DFT results

FeNi2Pt (P4/mmm, No. 123) was studied in PBEsol, where its volume equals 11.9 Å^3/atom.

Within MACE-MPA-0+D3(BJ) (machine-learned potential), strontium cerate (P3m1, No. 156) is found to have a volume of 15.3 Å^3/atom.

ordered LuTa0.5Nb0.5O4 (P2, No. 3) was studied in r2SCAN, where its volume equals 11.9 Å^3/atom.

In the lab, LaTiO3 (Pm-3m) shows a volume of 12.05 Å³/atom (diffraction). Within WC, lanthanum titanium trioxide (R-3c, No. 167) is found to have a volume of 12.1 Å^3/atom.

Experimentally, La (Fm-3m) has a volume of 37.03 Å³/atom (diffraction). fcc lanthanum (Fm-3m, No. 225) was studied in CHGNet 0.3.0 (machine-learned potential), where its volume equals 37.7 Å^3/atom.

In experiments on SrZrO3 (Pnma), the volume is 13.79 Å³/atom (diffraction). strontium zirconate (Pnma, No. 62) was studied in rigid-ion Morse (force field), where its volume equals 14.0 Å^3/atom.

Within r2SCAN+D3(BJ), MoNbReS8W (Pmm2, No. 25) is found to have a volume of 17.9 Å^3/atom.

Ba3N2O12Si6 (P-3, No. 147) was studied in r2SCAN, where its volume equals 13.8 Å^3/atom.